Simulation summary

| Crystal | Space group | Case | Theory | Remark | ΔE<sub>f</sub> [eV per atom] | expt. |
|---|---|---|---|---|---|---|
| AgAlSSe | R3m | - | LAK | doubtful: it includes the strain energy of another functional's geometry | -0.68 | - |
| TaCo<sub>2</sub>Al | P4/mmm | FM ordering | PBEsol | - | -0.36 | - |
| Ge<sub>2</sub>TiZrO<sub>6</sub> | P4/mmm | - | PBEsol | - | -2.06 | - |
| Gd3WO6Cl3 | P63/m | - | PBE+U | - | -3.09 | - |
| PbGa4 | P4/nbm | - | AM05 | - | 0.07 | - |
| ordered Hf<sub>0.75</sub>Ti<sub>0.25</sub>O<sub>2</sub> | P-43m | - | SevenNet-l3i5 (machine-learned potential) | - | -3.38 | - |
| AlPS<sub>4</sub> | I222 | - | rev-vdW-DF2 | - | -0.68 | - |
| CdSc2S4 | Ama2 | - | MACE-MPA-0 (machine-learned potential) | - | -1.38 | - |
| Be<sub>12</sub>Hf | I4/mmm | - | PET-OMat-S (machine-learned potential) | - | -0.18 | - |
| NaLiBi<sub>2</sub>F<sub>12</sub> | R-3m | - | SevenNet-0 (machine-learned potential) | - | -2.12 | - |
| K5RbBr6 | C2/m, no. 12 | - | PBE | doubtful: it includes the strain energy of another functional's geometry | -1.83 | - |
| TaSiC<sub>2</sub> | P3m1 | P3m1 site ordering, fraction of unlike pairs = 12% | RPBE | doubtful: it includes the strain energy of another functional's geometry | -0.06 | - |
| KNbO<sub>2</sub>S | P4mm | - | PBE | - | -2.02 | - |
| HgIn<sub>5</sub> | P-6m2 | - | PET-OMAD-S (machine-learned potential) | - | 0.01 | - |
| KNbO<sub>3</sub> | Pm-3m | - | PBEsol | - | -2.71 | KNbO3 (orthorhombic perovskite, Amm2): formation enthalpy = -1336 kJ/mol (powder, 298 K, oxide melt solution calorimetry with thermochemical cycle) |
| zincblende ZnS | F-43m | - | PET-OMAD-S (machine-learned potential) | - | -0.83 | formation enthalpy = -205 kJ/mol (zincblende, 298 K) |
| Sc<sub>4</sub>Al<sub>3</sub>N<sub>7</sub> | R3m | - | MACE-MPA-0 (machine-learned potential) | - | -1.59 | - |
| Sn<sub>4</sub>C<sub>3</sub>Ge | P3m1 | - | rVV10 | - | 0.75 | - |
| ZnSiO<sub>3</sub> | R3c | - | PBE | - | -1.97 | ZnSiO3 (phase not stated): formation enthalpy = -1262 kJ/mol |
| MoSnS<sub>2</sub>Te<sub>2</sub> | P-6m2 | - | rev-vdW-DF2 | - | -0.26 | - |
| InGaO3 | R-3 | - | PBE | - | -1.64 | - |
| HfNb<sub>2</sub>TiSi<sub>8</sub> | Amm2 | - | PW91 | - | -0.44 | - |
| Cd5SeTe4 | R3m | - | PET-OMat-S (machine-learned potential) | - | -0.48 | - |
| SnGeS2 | Pmn21 | - | LDA | - | -0.44 | - |